First-principles data

- CdMgS2 (space group #156), +2% biaxial strain in the (10-10) plane: PET-OMAD-S (machine-learned potential) atomic volume 24.0 Å³ per atom
- PtCo6Ge4 (space group #156), +3% biaxial strain in the (0001) plane: TASK near-Fermi-level density of states (DOS, window half-width ≈ 0.4 eV) 0.878 states/eV per atom, DOS spin polarization near E_F -64.98 %, maximum site-projected spin moment 2.010 Bohr magnetons
- TiHfCa2O6 (space group #87), at 1.5 GPa: HSE06 (remark: doubtful) effective mass of electrons 0.91 mₑ
- AlCoRuNb (space group #47): HSEsol total magnetic moment per atom 0.27 μ_B/atom
- Ge2SeS3 (space group #26): LAK (remark: doubtful: it includes the strain energy of another functional's geometry) heat of formation 0.05 eV atom⁻¹
- Al8As3Sb5 (space group #160), at 8 GPa: PET-MAD-S 1.6 (machine-learned potential) atomic volume 24.1 Å³ per atom
- Zn5MgS5Se (space group #156): PBEsol effective mass of electrons 0.16 mₑ
- Zn2GdGe2 (space group #139): PBEsol near-Fermi-level density of states (DOS, window half-width ≈ 0.2 eV) 0.383 states/eV per atom, DOS spin polarization near E_F -20.04 %, maximum site-projected spin moment 6.742 Bohr magnetons
- NaHSe (space group #129): SevenNet-l3i5+D3(BJ) (machine-learned potential) (remark: without LO-TO splitting) top zone-centre optical mode 2275 cm⁻¹
- Ni3CuRh6Ru6 (space group #42): r2SCAN heat of formation 0.10 eV atom⁻¹
- Au2Pd6Re (space group #12), +1% biaxial strain in the (010) plane: LDA near-Fermi-level density of states (DOS, window half-width ≈ 0.2 eV) 1.183 states/eV per atom
- Na2InBiI6 (space group R3), +0.5% biaxial strain in the (0001) plane: HSE06 a-axis length 8.158 Å, lattice parameter c 22.33 Å, volumetric mass density 4.379 g/cc, average nearest-neighbour interatomic distance 3.154 Å, shortest bond length from In to its first coordination sphere 3.421 Å, maximum first-shell bond length around indium 3.497 Å
- Au2GeSe3 (space group Cm): HSE06 calculated bandgap 0.00 eV
- Li2CuTaS4 (space group Pc): HSE06 calculated smallest direct gap 2.759 eV
- W3TaS7Se (space group #156): r2SCAN near-Fermi-level density of states (DOS, window half-width ≈ 0.4 eV) 0.184 states/eV per atom
- HfTa3O8 (space group #13): r2SCAN volumetric mass density 11.38 g/cc, average nearest-neighbour interatomic distance 2.116 Å, a-axis length 6.159 Å, length of lattice vector b 6.954 Å, lattice parameter c 6.130 Å, conventional unit-cell parameter β 109.3 degrees
- C16H11BrO (space group #1): r²SCAN+D3(BJ) volumetric mass density 1.676 g/cc, average nearest-neighbour interatomic distance 1.174 Å, a-axis length 3.859 Å, length of lattice vector b 6.466 Å, lattice parameter c 12.29 Å, mean first-shell distance at the Br site 1.896 Å
- Al2GeS (space group #122), at 6 GPa: B1WC calculated smallest direct gap 2.184 eV, median photon energy of the optical transitions 4.911 eV
- Mg2Sc3MnS8 (space group R-3m), at 3 GPa: LDA+SOC near-Fermi-level density of states (DOS, window half-width ≈ 0.4 eV) 0.269 states/eV per atom, maximum site-projected spin moment 3.430 Bohr magnetons, maximum absolute local orbital moment 0.004 Bohr magnetons
- NiErSb (space group #216), on the lattice of ErNiBi: PET-OMat-S (machine-learned potential) longitudinal wave speed c_L in a polycrystal 4.024 km s⁻¹, polycrystalline transverse sound velocity 2.457 km s⁻¹, Debye temperature derived from elastic moduli 287.0 K
- AgMg2O6I (space group #146), R3 order with 25% unlike pairs: HSE06 (remark: doubtful: it includes the strain energy of another functional's geometry) total energy minus that of the R3 configuration in which 100% of pairs are unlike 48.43 meV atom⁻¹
- Ti2SiSbTe2 (space group #115): HSE06+D3(BJ) near-Fermi-level density of states (DOS, window half-width ≈ 0.2 eV) 0.246 states/eV per atom, Voigt–Reuss–Hill shear modulus 66.00 GPa, E_VRH 165.6 GPa, C11 168.8 GPa, C12 102.6 GPa, C13 64.96 GPa
- ZnCN2 (space group #166), -1% uniaxial strain along [1-100]: r²SCAN+rVV10 atomic volume 10.5 Å³ per atom; vs experiment: unstrained ZnCN2 (I-42d): volume = 13.16 Å³/atom (293 K, diffraction)
- As8Te3 (space group R-3m), -3% biaxial strain in the (0001) plane: r²SCAN+D3(BJ) near-Fermi-level density of states (DOS, window half-width ≈ 0.4 eV) 0.210 states/eV per atom, strain energy 14.94 meV atom⁻¹, mean in-plane stress σ_∥ (positive = tensile) -3.289 GPa